Computed values

AgNb2 in P4/nmm, no. 129
functional: r2SCAN
volume: 17.8 A^3/atom

half-Heusler CdLiSb
functional: HSE06
computed lowest direct bandgap: 1.029 eV

AuMg3Zn2 in Amm2
functional: PET-OMat-S (machine-learned potential)
bulk modulus B0: 60 GPa

BaHgInPd in R3m, no. 160
functional: r2SCAN+SOC
D(E) averaged from about 0.2 eV below to about 0.2 eV above EF: 0.533 states/eV per atom
average band velocity magnitude at EF: 4.963 10⁵ m/s

Fe2MoRh in I4/mmm, no. 139
functional: vdW-DF-cx+SOC
D(E) averaged from about 0.2 eV below to about 0.2 eV above EF: 1.207 states/eV per atom
highest spin moment of any atom: 0.442 μB
maximum absolute m_orb over all atomic sites: 0.019 μB

Na3LiZr2Se6 in C2/m
functional: r2SCAN
average high-frequency dielectric constant: 6.718
directionally averaged long-wavelength refractive index: 2.592

Bi2Ge2S2Te3 in R3m, no. 160
functional: rev-vdW-DF2
volume: 29.6 A^3/atom

Al3CuNiPt in P3m1, no. 156, -2.4% uniaxial strain along [1-100]
functional: MACE-MPA-0 (machine-learned potential)
strain energy: 2.007 meV per atom
uniaxial stress (tension positive): -2.316 GPa

InSbSe3 in P21/m, no. 11, on the lattice of SbInS3
functional: PBEsol
remark: doubtful
average high-frequency dielectric constant: 19.62
directionally averaged long-wavelength refractive index: 4.429

Al3Cu2HfNiY2 in Amm2, no. 38
functional: HSE12s
volume: 18.1 A^3/atom

InGa3As2Sb2 in R3m, -3% biaxial strain in the (11-20) plane
functional: r2SCAN
remark: without LO-TO splitting
highest optical phonon frequency at Γ: 269 cm⁻¹

HfPt4Se9Te in P3m1, no. 156
functional: HSE06+D3(BJ)
enthalpy of formation: -0.62 eV atom⁻¹

LuTaAs2 in P63/mmc
functional: HSE06
remark: without LO-TO splitting
highest optical phonon frequency at Γ: 252 cm⁻¹

Ag2MgSrZn2 in P-3m1, no. 164
functional: PBEsol
remark: without LO-TO splitting
highest optical phonon frequency at Γ: 213 cm⁻¹

C2Co4CuFeSc2 in I4/mmm, no. 139, at 4 GPa
functional: AM05
computed E_gap: 0.00 eV

CrCu8 in I4/mmm, no. 139
functional: MACE-MPA-0 (machine-learned potential)
volume: 12.4 A^3/atom

AlGaInSb3 in Cc, no. 9
functional: MACE-MPA-0 (machine-learned potential)
Debye temperature derived from elastic moduli: 221.0 K

Cs2S3TeY2 in P3m1, no. 156, -1.5% biaxial strain in the (0001) plane
functional: PBEsol
computed E_gap: 0.58 eV

Ir3Nd2Pt in R-3m, no. 166
functional: MACE-MPA-0 (machine-learned potential)
volume: 19.2 A^3/atom

MgScInAl in Pmmm
functional: OFR2
enthalpy of formation: -0.37 eV atom⁻¹

Ag3In2ScTe6 in C2, no. 5
functional: SevenNet-0 (machine-learned potential)
remark: without LO-TO splitting
highest optical phonon frequency at Γ: 217 cm⁻¹

CaOsPtSi2 in I-4m2, no. 119
functional: PBEsol
D(E) averaged from about 0.2 eV below to about 0.2 eV above EF: 0.308 states/eV per atom
VRH shear modulus G: 91.25 GPa
modulus of elasticity (Hill average): 227.6 GPa
single-crystal elastic constant C11: 282.9 GPa
single-crystal elastic constant C12: 114.4 GPa
single-crystal elastic constant C13: 82.44 GPa

AlAsCdS in R3m, no. 160
functional: WC
enthalpy of formation: -0.60 eV atom⁻¹

SiV5 in Cmmm, no. 65
functional: optPBE-vdW
D(E) averaged from about 0.2 eV below to about 0.2 eV above EF: 1.004 states/eV per atom

In3BN4 in P-43m
functional: LDA
D(E) averaged from about 0.2 eV below to about 0.2 eV above EF: 0.044 states/eV per atom
VRH shear modulus G: 83.67 GPa
modulus of elasticity (Hill average): 217.7 GPa
single-crystal elastic constant C11: 258.9 GPa
single-crystal elastic constant C12: 144.1 GPa
single-crystal elastic constant C44: 107.7 GPa

ordered BCl1.5I1.5 in Pm, no. 6
functional: MGGAC
electron effective mass: 2.78 m_0

InS3Sc6Tl2 in C2/m, no. 12
functional: LDA
D(E) averaged from about 0.4 eV below to about 0.4 eV above EF: 0.530 states/eV per atom

fluorite-type PtSn2, +1% biaxial strain in the (111) plane
functional: PBEsol
volume: 22.6 A^3/atom
experimental value: unstrained PtSn2 (Fm-3m): volume 22.19 Å³/atom (diffraction)

Ti4IrAu in P4/mmm
functional: HSE06
D(E) averaged from about 0.2 eV below to about 0.2 eV above EF: 0.293 states/eV per atom
VRH shear modulus G: 92.58 GPa
modulus of elasticity (Hill average): 235.8 GPa
single-crystal elastic constant C11: 318.8 GPa
single-crystal elastic constant C12: 90.68 GPa
single-crystal elastic constant C13: 136.3 GPa

CdHg3Se2Te2 in Cmm2, no. 35
functional: LDA
computed E_gap: 0.00 eV

CGaW2 in P63/mmc, no. 194
functional: r2SCAN
frequency of the lowest Γ-point optical mode (negative values denote imaginary frequencies): 59.90 cm⁻¹

Fe6Co2NiSi3 in Imm2
functional: SevenNet-0 (machine-learned potential)
bulk modulus B0: 193 GPa